Calculated properties

N1 O2 Pb1 Ta1 (Imma) by MGGAC → computed bandgap energy 1.34 eV
Co6 Pd1 Pt1 (P4/mmm), +3.6% [110] uniaxial strain by r2SCAN+rVV10 → N(E) within ~0.2 eV of E_F 0.741 states/eV per atom, spin polarisation near the Fermi level -68.34 %, maximum atom-resolved spin moment 2.050 μB
Sn1 Ta1 Ti2 (P42/mmc), (001) biaxial strain, ε = -2% by HSE06 → mean atomic volume 17.6 Å3/atom
C8H6F3NO (P-1), external pressure of 1.5 GPa by r2SCAN+D3(BJ)-ATM → mean atomic volume 8.9 Å3/atom; vs measured: C8H6F3NO (P-1) at ambient pressure: volume = 10.30 Å³/atom (150 K, diffraction)
B1 Be2 H1 O3 (R-3c), (0001)-plane biaxial strain: +3%, cell clamped out of plane by r2SCAN+rVV10 → directionally averaged hole effective mass (harmonic mean) 1.532 m0, total energy per atom referenced to zero strain 21.94 meV per atom, half-trace of the in-plane stress tensor (compression negative) 12.12 GPa
O5 V1 W1 (C2/c) by PBEsol+DMFT → computed bandgap energy 0.00 eV
Cd2 Mg1 O6 W1 (P21/c) by SevenNet-l3i5 (machine-learned potential) → Voigt–Reuss–Hill shear modulus 58.89 GPa, VRH Young's modulus 154.1 GPa, maximum phonon frequency at Γ (simulation cell) 758.0 1/cm, Poisson's ratio ν_H in the Hill approximation 0.308, polycrystalline longitudinal sound velocity 5.390 km/s, S-wave velocity of the polycrystalline material 2.839 km/s
C6H6N2O5 (P21/c) by DD-r2SCANH → computed direct gap E_g,dir 6.449 eV